formula & space group & method & cell volume per atom [A^3/atom] & experiment \\
\hline
C$_{5}$H$_{6}$O$_{6}$U & P2$_{1}$/c & r²SCAN+rVV10 & 10 & volume 11.03 Å³/atom (298 K, diffraction) \\
Yb2(C2O4)(HPO3)2·4H2O & P-1 & r2SCAN meta-GGA & 10 & volume 10.27 Å³/atom (293 K, diffraction) \\
Ta6InSb & Pm-3 & r2SCAN meta-GGA & 18 & - \\
NiF4 & C2/m & r²SCAN+U+rVV10 & 12 & - \\